Computed values

1. monoclinic Ga5P2As2Sb in C2, no. 5, (100) face, slab thickness = 13.4 Å: PBEsol+D3(BJ) E_vac − E_CBM 3.71 eV
2. trigonal ZrMoN2 in P31m, no. 157: r²SCAN formation enthalpy -1.18 eV atom⁻¹
3. MnRhNiAl in F-43m: PBEsol (remark: without LO-TO splitting) highest phonon wavenumber at q = 0 (without LO–TO splitting) 312 cm⁻¹
4. tetragonal Hf2VPt in P4/mmm, no. 123, (110) face, slab thickness = 4.6 Å: r²SCAN work function Φ 4.02 eV
5. tetragonal MgLaPd2Ga in I-4m2, no. 119: SG4 D(E) averaged from about 0.4 eV below to about 0.4 eV above E_F 0.584 states/eV per atom
6. monoclinic HfTaSe2Te2 in Cm, no. 8, two-dimensional (2D) nanosheet, number of layers: 2: HSE06+D3(BJ) calculated bandgap energy 0.00 eV
7. tetragonal Cu2ZnGeTe4 in I-42m, no. 121, tin atom occupying a zinc lattice site, 1-in-4 replacement: WC (remark: doubtful: it includes the strain energy of another functional's geometry) substitutional energy 0.80 eV
8. tetragonal Y5InSe4 in I4/m, no. 87, (100) face, slab thickness = 9.2 Å: PET-OMat-S (machine-learned potential) γ_surf 0.65 J/m2
9. ZrRu2Sn in Fm-3m, In substituting for Sn, 1 in 8: rev-vdW-DF2 D(E) averaged from about 0.4 eV below to about 0.4 eV above E_F 0.321 states/eV per atom
10. triclinic Li6TaNbO8 in P-1, no. 2: LDA (remark: doubtful: it includes the strain energy of another functional's geometry) formation enthalpy -2.70 eV atom⁻¹
11. monoclinic Ge4Sb2Te5Se in Pm, no. 6: r2SCAN+rVV10 formation enthalpy -0.01 eV atom⁻¹
12. orthorhombic InAl3P2Sb2 in Cmm2, no. 35, neutral antimony-on-indium antisite, 32-atom cell, μ_i = μ_i(pure element): HSE06 E_f 1.71 eV
13. face-centered cubic zirconium, (110) face, slab thickness = 11.0 Å: PBEsol work function Φ 3.33 eV [experimental value: Zr (P63/mmc): work function 4.05 eV (thermionic)]
14. rhombohedral SrRhZnIn in R3m, no. 160: PBEsol (remark: doubtful: the average over energy may be far from the value at the Fermi level itself, and can even change the other way) D(E) averaged from about 0.4 eV below to about 0.4 eV above E_F 0.559 states/eV per atom
15. MgScCu2Ga2 in P-3m1: r2SCAN+D3(BJ) D(E) averaged from about 0.2 eV below to about 0.2 eV above E_F 0.396 states/eV per atom
16. GaAl2N3 in Cc: HSE06 calculated minimum vertical band gap 4.652 eV [experimental value: GaAl2N3 (alloy, P63mc): band gap 4.87 eV (film, optical transmittance and reflectance)]
17. CaPtSb in Pnma: HSEsol D(E) averaged from about 0.4 eV below to about 0.4 eV above E_F 0.309 states/eV per atom
18. orthorhombic LaAuInGa2 in Imm2, no. 44, (100) face, slab thickness = 4.3 Å: N12 D(E) averaged from about 0.2 eV below to about 0.2 eV above E_F 0.724 states/eV per atom
19. monoclinic Rb2Na2Pb4Sb3As in Cm, no. 8: r²SCAN calculated bandgap energy 0.47 eV
20. tetragonal Ti2Bi in I4/mmm, no. 139, (100) face, slab thickness = 8.1 Å: PBEsol (remark: doubtful: the cells may differ in a second way, such as a distortion that only some of them made, so their differences needn't come from the stated change) work function Φ 4.08 eV
21. In2Al2N3P in Pm, neutral N-on-P antisite, 32-atom cell, from the pure elements: PET-OMAD-S (machine-learned potential) E_f -1.76 eV
22. monoclinic KGaSe2 in C2/c, no. 15, (001) face, slab thickness = 21.4 Å: PBEsol VBM depth below vacuum 5.33 eV
23. monoclinic SnSb4Se7 in P2_1/m, no. 11, neutral helium interstitial, supercell size: 48 atoms: HSE06 calculated maximum gap around the Fermi energy 0.684 eV, calculated E_LUMO − E_HOMO 0.684 eV
24. monoclinic Sc3Cu4Si4 in C2/m, no. 12, lead atom occupying a silicon lattice site (3-fold site), 1-in-12 replacement: PBEsol substitutional energy 1.77 eV